compound  symmetry  system  method  remark  result  measured
Al4AsPSb2  No. 25  Pm ordering, 62% unlike pairs  PET-OMat-S (machine-learned potential)  -  atomic volume 26 Å3/atom  -
Ge2S8TiZr  No. 71  -  GGA-PBE  -  formation energy from the elements -0.6 eV atom⁻¹  -
Cu2GaO4Sc  No. 149  ε_biax = +1.5% in the (0001) plane  PET-OMAD-S (machine-learned potential)  -  atomic volume 12 Å3/atom  -
AgTi2  No. 139  same cell size and shape as Zr2Ag  r2SCAN meta-GGA  without LO-TO splitting  maximum zone-center phonon frequency (no LO-TO splitting) 225 1/cm  -
Au2Cu2InSb  No. 107  -  r2SCAN meta-GGA  -  mean density of states in a window of roughly ±0.2 eV centred on EF 0.287 states/eV per atom  -
monoclinic Nb6C5  C2/m  -  PET-OMat-S (machine-learned potential)  -  atomic volume 12 Å3/atom  volume 12.00 Å³/atom (diffraction)
PbZnSSe  P3m1  +3% uniaxial strain along [0001], other dimensions held  DFT-LDA  -  lowest Γ-point phonon frequency excluding acoustic modes (imaginary reported as negative) 13.71 1/cm  -
C5WZr4  No. 166  -  LAK  -  mean density of states in a window of roughly ±0.2 eV centred on EF 0.200 states/eV per atom  -
AsCrNi  No. 189  -  GGA-PBE  doubtful  mean density of states in a window of roughly ±0.2 eV centred on EF 0.445 states/eV per atom; degree of spin polarisation around EF 42.23 %  -
chalcopyrite silver gallium sulfide  -  at p = 4 GPa  DFT-LDA  -  atomic volume 20 Å3/atom  AgGaS2 (I-42d) at ambient pressure: volume 21.15 Å³/atom (diffraction)
galena (lead sulfide)  No. 225  -  GW (G0W0@PBE)  -  calculated E_gap 0.8 eV  band gap 0.42 eV (300 K)
CoNi2Pd  No. 187  -  SevenNet-0 (machine-learned potential)  -  lowest Γ-point phonon frequency excluding acoustic modes (imaginary reported as negative) 62.21 1/cm  -
Ge2HfPd2Pt  No. 10  -  PET-OMAD-S (machine-learned potential)  -  atomic volume 16 Å3/atom  -
zinc-blende InAs  F-43m  +2.4% biaxial strain in the (111) plane  GGA-PBE  -  lowest Γ-point phonon frequency excluding acoustic modes (imaginary reported as negative) 189.4 1/cm  -
niobium disulfide  No. 194  -  r2SCAN+rVV10  -  lowest Γ-point phonon frequency excluding acoustic modes (imaginary reported as negative) 33.06 1/cm  -
Cu2ZnSnO4  P-3m1  -1% biaxial strain in the (0001) plane  SevenNet-0 (machine-learned potential)  -  atomic volume 14 Å3/atom  -